TlCuMnS₂ [I4̄m2, No. 119] by DFT (r2SCAN) → V/N 20.6 Å³/atom
ErCoSi₂ [Cmcm, No. 63] by r²SCAN+rVV10, from the Fermi surface → ⟨ωp⟩ 4.80 eV
RaZnCl4 [I41/a] by r²SCAN+rVV10 → V/N 28.9 Å³/atom
AgBi(IO₃)₄ [Cc, No. 9] by r²SCAN+rVV10 → ΔEf -0.53 eV/atom
NbOIBr [C2] by perturbation theory for the dielectric response (r²SCAN) → optical dielectric constant entering the Fröhlich polaron model 6.46
CsRh2Cd4 [P4/mmm] by DFT (r2SCAN) → V/N 27.6 Å³/atom
Cs2PdAs2 [Cmcm] by r²SCAN+rVV10 → ΔEf -0.66 eV/atom
PbScBr₄F [C2/m, No. 12] by hybrid DFT (HSE06) → theoretical energy gap 3.77 eV
Li2BAsO4 [P21] by DFT (r2SCAN) → mass density 2.79 g cm⁻³, E_coh per atom 5.04 eV/atom
RbCu₃Cl₄ [I222, No. 23] by DFT (r2SCAN) → dn_avg/dP 57.57 10⁻³ per GPa, highest AO figure of merit for longitudinal acoustic waves 88.82 10⁻¹⁵ s³/kg, largest Brillouin scattering figure of merit n⁷p²/ρv 923.9 10⁻⁹ m² s/kg
HfTiInC [P63mc] by DFT (r2SCAN) → electrical resistivity due to phonon scattering at 300 K in the direction of highest conductivity, calculated with r²SCAN 9.22 micro-ohm cm, resistivity anisotropy ρ_max/ρ_min (r2SCAN) 5.22, r2SCAN electron-phonon resistivity at 77 K in the Ziman approximation 1.55 micro-ohm cm, temperature coefficient of the phonon-limited resistivity at 300 K in r2SCAN 0.405 % per K, electron transport lifetime τtr at 300 K (Drude model, r2SCAN) 26.8 fs, unscreened plasma frequency ωp from the r²SCAN functional 3.80 eV
fluorite-type CuAl₂ [Fm3̄m, No. 225] by r²SCAN+rVV10 → V/N 15.6 Å³/atom [experiment: CuAl2 (I4/mcm): volume = 14.96 Å³/atom (diffraction)]
PbSe6Br2 [C2/m] by hybrid DFT (HSE06) → theoretical energy gap 1.97 eV
Ba3Hf2O7 [I4/mmm] by DFT (r2SCAN) (remark: without LO-TO splitting) → ω_max(Γ) 673 cm-1
Sr₂La₂P₃H [P4/mmm, No. 123] by hybrid DFT (HSE06) → V/N 27.3 Å³/atom
NaCuO₂ [C2/m, No. 12] by DFT (r2SCAN) → electronic dielectric constant 5.08, lowest optic-mode frequency ω_opt,min 158 cm-1, highest zone-centre phonon wavenumber with the longitudinal-optical (LO) correction 709 cm-1, frequency ω for in-phase motion of sodium and its periodic copies 203 cm-1
CaIr₂SiP [I4mm, No. 107] by linear response in PBEsol → electron-phonon coupling parameter λel-ph 0.25
BaSmCu₂O₅ [P4/mmm, No. 123] by DFT (r2SCAN) → mass density 7.19 g cm⁻³, decomposition energy (negative if stable) 11 meV atom⁻¹, DOS at EF 0.05 per eV per atom
AsTe₃ [R3̄m, No. 166] by optB86b-vdW → mass density 6.38 g cm⁻³, decomposition energy (negative if stable) 30 meV atom⁻¹
Ac3ScO6 [P21/c] by DFT (r2SCAN) → mass density 8.25 g cm⁻³, decomposition energy (negative if stable) 116 meV atom⁻¹, E_coh per atom 6.76 eV/atom
ErBeSi [P6₃/mmc, No. 194] by PBEsol, Reuss's bound at 300 K → BR (300 K, PBEsol) 100 GPa
Nb2CS2 [R-3m] by r²SCAN+rVV10 → flat-surface solar absorptance 60 %, quasi-static Q_LSPR (−ε1/ε2) at 633 nm 0.00, power reflection coefficient at 633 nm 44 %
ZnBe₂Cl₆ [Ccce, No. 68] by r²SCAN+rVV10 → mass density 2.64 g cm⁻³, decomposition energy (negative if stable) 10 meV atom⁻¹, E_coh per atom 3.53 eV/atom
C15 ScFe₂, transition: Curie by PBE linear response → θCW (linear response) 901 K, linear-response magnon bandwidth W 452 meV, Dsw (linear response) 563 meV Å²
NiCu₂Au [P4/mmm, No. 123] by DFT (r2SCAN) (remark: the magnetic order is undecided) → site magnetic moment (max.) 0.10 μ_B, volume magnetization μ0M 0.02 T, abs((N_↑ − N_↓)/(N_↑ + N_↓)) at EF 12 %, energy of the lowest non-ferromagnetic order relative to the ferromagnetic state 0.0 meV per magnetic atom
K₂CuTaO₄ [P4/mmm, No. 123] by hybrid DFT (HSE06) → theoretical energy gap 3.16 eV
W3OsAl2Si6 [P4/mmm] by DFT (r2SCAN) → mass density 9.86 g cm⁻³, decomposition energy (negative if stable) 25 meV atom⁻¹, E_coh per atom 5.97 eV/atom, DOS at EF 0.10 per eV per atom
Th₃AlC [Pm3̄m, No. 221] by DFT (r2SCAN) → mass density 9.48 g cm⁻³, decomposition energy (negative if stable) 56 meV atom⁻¹, E_coh per atom 6.08 eV/atom, DOS at EF 0.77 per eV per atom
CaThTa₂O₈ [C2, No. 5] by DFT (r2SCAN) → magnetic moment per atom 0.00 Bohr magnetons per atom
MgAgAs-type LuNiSb by DFT (r2SCAN) → V/N 20.1 Å³/atom [experiment: volume = 20.04 Å³/atom (diffraction)]
BeI₂Cl₄ [P4̄, No. 81] by rev-vdW-DF2 → ΔEf -0.73 eV/atom
YAu₂Al₂ [I4/mmm, No. 139] by DFT (r2SCAN) → magnetic moment per atom 0.00 Bohr magnetons per atom